Simulation summary

Q: What does HSE06 give for orthorhombic Al3Cu2Ir (Cmmm, #65)?
A: The calculated band gap is 0.00 eV.

Q: What does PBEsol give for CaAlGeH (P3m1)?
A: The calculated band gap is 0.26 eV.

Q: What does revPBE0 give for Y3Sc2GaN6 (P3m1)?
A: The calculated band gap is 1.91 eV.

Task: estimate the PBEsol result for tetragonal Ru2TaZr (P4/mmm, #123).
Answer: calculated band gap 0.00 eV

Q: What does rVV10 give for Zr2STe3 (Cm) (remark: doubtful: it relaxed to a cell whose proportions differ from the given one's by over 8%)?
A: The calculated band gap is 0.00 eV.

Q: What does OFR2 give for orthorhombic Cd3ZnAu4La2 (C222, #21)?
A: The calculated band gap is 0.00 eV.

Q: What does HISS give for trigonal Mo6BGe2 (P-31m, #162)?
A: The calculated band gap is 0.00 eV.

Task: estimate the RS-DDH result for monoclinic Ga2MgTe2Se2 (C2, #5).
Answer: calculated band gap 2.38 eV

In the lab, TiS2 (P-3m1) shows a band gap of 0.3 eV (give or take 0.1, an indirect gap, at an unstated temperature, by angle-resolved photoemission, on a nearly stoichiometric sample).
Q: What does r2SCAN+rVV10 give for 1T-TiS2 (P-3m1) (-2% uniaxial strain along [11-20])?
A: The calculated band gap is 0.00 eV.

When In0.75Ga0.25P (P63mc) is measured, the band gap is 1.6 eV (nanostructure, 10 K, photoluminescence assigned to band-to-band emission).
Task: estimate the rVV10 result for orthorhombic ordered In0.75Ga0.25P (Pmm2, #25).
Answer: calculated band gap 0.35 eV

Q: What does PBE0 give for In2Al2AsSb3 (P-4m2)?
A: The calculated band gap is 1.51 eV.

Task: estimate the optB86b-vdW result for hexagonal Ga2Pt3Sr (P6/mmm, #191).
Answer: calculated band gap 0.00 eV

Q: What does HSE06 give for hexagonal LaFrS2 (P6_3/mmc, #194)?
A: The calculated band gap is 3.38 eV.

Task: estimate the PBEsol result for monoclinic Ga3In3Sb2P4 (Cm, #8) (biaxial ε_∥ = -0.8%, (001) plane) (remark: doubtful: the gap is so narrow that the bands may be crossed or inverted).
Answer: calculated band gap 0.02 eV

Task: estimate the DD-r2SCANH+SOC result for cubic SrGeF6 (Fm-3m, #225).
Answer: calculated band gap 13.46 eV

Q: What does PBEsol give for trigonal GaBP2 (P3m1, #156) (biaxial ε_∥ = +1.5%, (0001) plane) (remark: doubtful: the gap is so narrow that the bands may be crossed or inverted)?
A: The calculated band gap is 0.12 eV.